Calculated properties

vdW-DF3-opt2 gives lacunar spinel GaV4Se8 in F-43m a volume of 20.0 Å³ per atom. Experiment gives it a volume of 20.02 Å³/atom (diffraction).
vdW-DF2 predicts that AgPd(IO3)3 in P-1, no. 2 has a lattice constant a of 7.594 Å, a lattice constant b of 8.217 Å, a lattice constant c of 8.953 Å, a cell angle α of 63.46 degrees, a cell angle β of 76.28 degrees and a cell angle γ of 82.26 degrees.
BEEF-vdW gives γ-Ag2WO4 in Fd-3m, no. 227 a calculated least direct gap of 1.88 eV. Experiment gives it a band gap of 3.21 eV (powder, diffuse reflectance).
r2SCAN+rVV10, corrected for spin-orbit coupling predicts that B20 ReSi has a formation energy of -0.26 eV per atom. Experiment gives it a formation enthalpy of -52.7 kJ/mol (cubic, 298 K, uncertainty 20.9 kJ/mol).
BLYP predicts that Nb in Im-3m (remark: from a calculation that gave no moduli) has an elastic constant C11 of 220 GPa, an elastic constant C12 of 127 GPa, an elastic constant C13 of 127 GPa, an elastic constant C33 of 220 GPa, an elastic constant C44 of -0.1 GPa and an elastic constant C66 of -0.1 GPa. Experiment gives Nb (Im-3m) a C11 of 246.5 GPa (bcc, single crystal, 300 K, adiabatic), a C12 of 134 GPa (single crystal, 300 K) and a C44 of 28.7 GPa (bcc, 298 K).
vdW-DF3-opt2 predicts that zinc-blende CuI (remark: without LO-TO splitting) has a highest zone-center phonon of 133 cm⁻¹. As measured, CuI (F-43m) has a highest zone-centre phonon of 133.3 cm⁻¹ (zinc blende (gamma), single crystal, 10 K, first-order Raman scattering).
RPBE gives Ca4PrO(BO3)3 in Cm, no. 8 an electronic permittivity of 3.15.
r2SCAN gives hexagonal WC a volume of 10.4 Å³ per atom. Measurements on it find a volume of 10.38 Å³/atom (300 K, diffraction).
vdW-DF-cx gives α′-Ga2S3 in Cc, no. 9 (remark: without LO-TO splitting) a highest zone-center phonon of 388 cm⁻¹. Measurements on it find a highest zone-centre phonon of 411 cm⁻¹ (powder, infrared spectroscopy).
optB86b-vdW gives zinc-blende GaP a lattice constant a of 5.478 Å. Experimentally, it has a = 5.45 Å (zincblende, table headed low temperature).
PBE0 predicts that BaSrTi2O6 in Fm-3m, no. 225 has a calculated least direct gap of 4.05 eV. Experimentally, BaSrTi2O6 (alloy, Pm-3m) has a smallest direct gap of 3.96 eV (film, optical transmittance).
PBE0 predicts that Rb2CO3 in P2_1/c, no. 14 has a calculated least direct gap of 5.73 eV.
LAK gives olivine-type Mg2GeSe4 a formation energy of -0.92 eV per atom.
HSEsol predicts that YbTe in Fm-3m has a bulk modulus of 42 GPa. Measurements on it find a bulk modulus of 46 GPa.
revPBE predicts that D022 VAl3 has a volume of 15.0 Å³ per atom.
AM05 predicts that TlCl in Pm-3m, no. 221 has a lattice constant a of 3.822 Å. Measurements on TlCl (Pm-3m) find a = 3.843 Å (CsCl type (B2)).
PBE+D3 predicts that ZnAl2O4 spinel (remark: without LO-TO splitting) has a highest zone-center phonon of 755 cm⁻¹. Experimentally, it has a highest zone-centre phonon of 758 cm⁻¹ (single crystal, Raman).
optB86b-vdW gives Th3P4-type La3Te4 a longitudinal speed of sound of 3.65 km/s, a transverse speed of sound of 1.97 km/s and a Debye temperature of 206 K. In experiments on La3Te4 (I-43d), the Debye temperature is 205 K (calorimetric, low-temperature heat capacity).
CAM-B3LYP gives Ag3VO4 in C2/c, no. 15 (r2SCAN-optimized structure) a calculated least direct gap of 5.50 eV.
revPBE+D3 gives MgCu2-type CaAl2 a lattice constant a of 7.857 Å. Experimentally, it has a = 8.04 Å (C15 (Cu2Mg type), diffraction).
vdW-DF-cx gives rock-salt NiO a formation energy of -0.70 eV per atom. Experiment gives it a formation enthalpy of -239.7 kJ/mol (rocksalt, 298 K).
r2SCAN0 gives cubic perovskite BaSnO3 an elastic constant C33 of 319 GPa, an elastic constant C44 of 113 GPa and an elastic constant C66 of 113 GPa.
RPBE gives orthorhombic I (remark: it relaxed far from the starting structure) an electronic permittivity of 5.60.
PBE0 gives C15 ZrFe2 in Fd-3m, no. 227 a magnetic moment of 1.30 μB per atom. As measured, ZrFe2 (Fd-3m) has a saturation moment per atom of 1.07 μB (C15).